DFT results

r²SCAN gives HgInGaSe2S2 (C2, monoclinic) a calculated band gap Eg of 1.41 eV.

TASK gives tetragonal barium dioxide a calculated band gap Eg of 3.89 eV.

DD-RSH-CAM with spin-orbit coupling gives Ba2CdAs2 (Ibam, orthorhombic) a calculated band gap Eg of 1.28 eV.

r²SCAN+rVV10 predicts that BeF2 (beryllium difluoride) (Cm, monoclinic) has a calculated band gap Eg of 9.02 eV.

r²SCAN predicts that BiInSn6Te8 (Immm, orthorhombic) has a calculated band gap Eg of 0.00 eV.

r²SCAN+rVV10 gives ScSiTeSe2 (P-1) a calculated band gap Eg of 1.15 eV.

r²SCAN+rVV10 gives Ba2AlHF6 (Pnma) a calculated band gap Eg of 4.04 eV.

HSE06 gives ordered SrSe0.75S0.25 (Pm-3m, cubic) a calculated band gap Eg of 3.14 eV.

HSE06 predicts that Sn7Nb12O44 (P-1, triclinic) has a calculated band gap Eg of 4.14 eV.

G0W0 with spin-orbit coupling predicts that Ta3Ni5Sb5 (C2, monoclinic) has a calculated band gap Eg of 0.73 eV.

r²SCAN predicts that ZnAl2P2S (Imm2) has a calculated band gap Eg of 2.20 eV.

HSE06 gives BeCN2 (I-4m2, tetragonal) a calculated band gap Eg of 5.07 eV.

PBEsol gives HfNbN2 (R-3m, rhombohedral) a calculated band gap Eg of 0.00 eV.

r²SCAN predicts that Pr2Ti3O9 (Pnma, orthorhombic) (remark: 4f levels left out) has a calculated band gap Eg of 2.71 eV.

r²SCAN+rVV10 gives HfVTe4 (P2/m, monoclinic) a calculated band gap Eg of 0.00 eV.

HSE06 gives arsenopyrite-type OsAsS a calculated band gap Eg of 1.91 eV. Experimentally, it has a band gap of 1.3 eV (powder, 300 K, optical).